K2Mn2Si3O9 (0 1 0) surface (#7)
functional: DFT-r2SCAN
surface energy: 0.90 J/m2

AsSe2 (#5)
functional: the RPA on formation and cohesion (on r²SCAN's orbitals)
remark: from grey As
formation energy by the RPA: -0.11 eV per atom

Ag2BeSnS4 (#82)
functional: r²SCAN+rVV10
density: 4.68 g/cm³
energy above competing phases: 18 meV/atom
cohesive energy: 3.79 eV/atom

Zr2Ni3 (#63)
functional: DFT-r2SCAN
largest atomic moment: 0.38 μB
magnetisation: 0.00 T
size of the spin polarisation at Fermi level: 0.00 %
lead of parallel spins over the best other order: -4 meV per magnetic atom

Er2Tc3Os (P63/mmc)
functional: PBEsol+DMFT at 600 K with a fixed double counting, paramagnetic
remark: 4f levels left out; 4f moments left out
paramagnet's gap by DMFT: 0.0 eV
mass enhancement by DMFT: 1.11
electronic heat capacity coefficient γ by DMFT, per formula unit: 17.5 mJ/(mol K²)
instantaneous local moment by DMFT: 1.75 μB
lasting local moment by DMFT: 0.17 μB

CaNi2SiAs (1 0 3) surface (#107), no spin
functional: DFT-r2SCAN
surface energy: 1.03 J/m2

Pd3Cu5 (#229)
functional: DFT-r2SCAN
bulk modulus: 172 GPa

Hf2Ta2Al3 (10-10) surface (#191)
functional: DFT-r2SCAN
surface energy: 2.24 J/m2

MgCd2S3 (#36)
functional: DFT-HSE06
calculated band gap: 2.98 eV

SiP2O7 (#176)
functional: r²SCAN+rVV10
volume: 11.4 Å³/atom
expt.: SiP2O7 (P21/c): volume = 11.01 Å³/atom (diffraction)

PbSnO4 (Cmmm)
functional: DFT-r2SCAN
bulk modulus: 172 GPa

MoSi2-type Ti2Zn (1 1 0) surface
functional: DFT-r2SCAN
surface energy: 2.09 J/m2